| Formula | Space group | System | Functional | Remark | Result | experiment |
|---|---|---|---|---|---|---|
| AsI2 | P-1 | - | HSE06+D3(BJ) | - | calculated direct gap Eg,dir 2.274 eV | - |
| GeBi2Sb2Se7 | P-3m1 | - | GW (G0W0@r2SCAN) | - | calculated direct gap Eg,dir 0.508 eV | - |
| K3AsP2 | C2/c | -0.8% uniaxial strain along [100] | DD-r2SCANH | - | calculated direct gap Eg,dir 1.439 eV | - |
| Y2S3 | P-3m1 | - | r²SCAN | - | calculated direct gap Eg,dir 2.484 eV | Y2S3 (monoclinic, P21/m): band gap 2.58 eV |
| Ga2AlB2N5 | R3m | at 3 GPa | sX-LDA | - | calculated direct gap Eg,dir 4.310 eV | - |
| Ag5F4I | I4/m | - | r²SCAN | - | calculated direct gap Eg,dir 1.036 eV | - |
| GaCl3 (gallium(III) chloride) | P-1 | under an applied pressure of 2 GPa | HSE06+D3 | - | calculated direct gap Eg,dir 5.384 eV; optical transition energy (median) 11.01 eV | - |
| Sr2Ga2Se5 | Ima2 | - | HSE06 | - | calculated direct gap Eg,dir 0.885 eV | - |
| C2H8ClNOGe | P-1 | - | GW (G0W0@PBEsol) | - | calculated direct gap Eg,dir 6.615 eV | - |
| BaSiO3 (barium metasilicate) | P212121 | (100) in-plane biaxial strain of -3.6% | M05 | - | calculated direct gap Eg,dir 7.984 eV | - |
| ordered Cd0.125Mg0.375Zn0.5Se | P3m1 | - | CAM-B3LYP+SOC | - | calculated direct gap Eg,dir 4.598 eV | - |
| CCl3F3Si | C2/m | at 6 GPa | LDA | - | calculated direct gap Eg,dir 5.795 eV | - |
| Sc2LiAgS4 | Ima2 | - | HSE06 | - | calculated direct gap Eg,dir 1.834 eV; hole effective mass (harmonic mean over directions) 0.673 m_0 | - |
| CsLuO2 | R-3m | - | HSE06 | - | calculated direct gap Eg,dir 4.114 eV | - |
| monoclinic zinc tungsten oxide | - | - | GLLB-SC | - | calculated direct gap Eg,dir 5.005 eV | - |
| antifluorite Rb2O | Fm-3m | at 1.5 GPa | evGW@r2SCAN | - | calculated direct gap Eg,dir 4.530 eV | - |
| Sn3As4 | P-43m | under an applied pressure of 2 GPa | B3PW91 | - | calculated direct gap Eg,dir 1.685 eV | - |
| In4Ga2P5As | P3m1 | uniaxial strain ε = +4.5% along [1-100] | GW (G0W0@HSE06) | - | calculated direct gap Eg,dir 0.846 eV | - |
| Ba2SiOSe3 | P21/m | - | HSE12 | - | calculated direct gap Eg,dir 3.729 eV | - |
| Cd2BeS2Se | Imm2 | - | PBE0@PBE | - | calculated direct gap Eg,dir 3.219 eV | - |
| MgTiS3 | C2/c | on the lattice of MgSiS3 | HSE06 | - | calculated direct gap Eg,dir 2.280 eV | - |
| MgGeO2 | I4mm | - | r2SCAN+D3(BJ) | - | calculated direct gap Eg,dir 2.398 eV | - |
| CdBe4S2Se3 | Imm2 | - | r2SCAN0 | - | calculated direct gap Eg,dir 4.155 eV | - |
| Ag2Te3 | Fdd2 | - | HSE06 | - | calculated direct gap Eg,dir 0.961 eV | - |
| niobium trisulphide-I | P-1 | (001) in-plane biaxial strain of -0.8% | HSE06+D3 | - | calculated direct gap Eg,dir 1.501 eV; E_strained − E_unstrained 1.182 meV atom⁻¹; direction-averaged in-plane stress σip (positive for tension) -1.522 GPa | unstrained NbS3 (type II, P21/m): band gap 0.38 eV (Peierls (CDW) gap 2Δ, below the Peierls transition, resistivity) |
| SiO2 (silicon dioxide) | P-3m1 | - | N12-SX | - | calculated direct gap Eg,dir 9.205 eV | SiO2 (P42/mnm): optical gap 8.75 eV (single crystal, 290 K, optical absorption threshold) |
| ordered ZnSe0.25Te0.5S0.25 | Cm | uniaxial strain ε = -0.8% along [001] | r²SCAN | - | calculated direct gap Eg,dir 1.425 eV | - |
| Si6CSn4Ge | P1 | (010) in-plane biaxial strain of -1.5% | HSE06 | - | calculated direct gap Eg,dir 0.327 eV | - |
| wurtzite indium(III) antimonide | - | - | r²SCAN | doubtful: the gap is so narrow that the bands may be crossed or inverted | calculated direct gap Eg,dir 0.051 eV | InSb (ZnS type, F-43m): band gap 0.17 eV (298 K) |
| C5H12O4 | I-4 | at 6 GPa | r2SCAN+D3(BJ) | - | calculated direct gap Eg,dir 6.135 eV | - |
| Ag2SnCl6 | R-3 | - | GW (G0W0@r2SCAN) | - | calculated direct gap Eg,dir 4.109 eV | - |
| ordered NaIn0.5Ga0.5Se2 | Amm2 | - | WC | - | calculated direct gap Eg,dir 0.732 eV | - |